First-principles data

formula; space group; system; functional; remark; result; measured
V-Mo-Fe compound VMoFe2; #123; (110) surface plane, 3.9-Å-thick slab; r2SCAN; doubtful; "electronic density of states near the Fermi level (within about 0.2 eV) 0.756 states/eV per atom; spin polarization ratio near the Fermi energy -33.00 %; largest on-site spin moment 2.465 μ_B"; -
UAsS; #129; -; PBEsol+SOC; doubtful; "electronic density of states near the Fermi level (within about 0.2 eV) 1.324 states/eV per atom; largest on-site spin moment 1.446 μ_B; maximum absolute local orbital moment 1.803 μ_B"; ordered moment = 1.24 μB (for U, 4 K, neutron powder diffraction)